DFT results

Cu3SiS4 (I-42m) by r2SCAN => bulk elastic modulus 90 GPa
germanium(II) selenide (#63) by r2SCAN+rVV10 => bulk elastic modulus 29 GPa [experiment: GeSe (Pnma): bulk modulus 37.9 GPa]
Bi2SiTe4 (R-3m) by r2SCAN+rVV10 => bulk elastic modulus 32 GPa
V<sub>2</sub>MnF<sub>6</sub> (#12) by r2SCAN+U => bulk elastic modulus 51 GPa
MoCrF<sub>6</sub> (#148) by r2SCAN+U => bulk elastic modulus 32 GPa
CoAsS (Pca21) by r2SCAN+rVV10 => bulk elastic modulus 149 GPa
HfGeS<sub>3</sub> (#62) by r2SCAN => bulk elastic modulus 20 GPa
ZnBe2Te3 (I-4m2) by r2SCAN => bulk elastic modulus 56 GPa
Ag<sub>6</sub>Y<sub>2</sub>O<sub>2</sub>Br<sub>7</sub>Cl (#99) by r2SCAN => bulk elastic modulus 41 GPa
CuPt<sub>2</sub>Ti<sub>3</sub>O (#227) by PBEsol => bulk elastic modulus 219 GPa
SnP2Se3S3 (R3) by r2SCAN+rVV10 => bulk elastic modulus 23 GPa
CsV2O5 (P21/c) by r2SCAN+U => bulk elastic modulus 28 GPa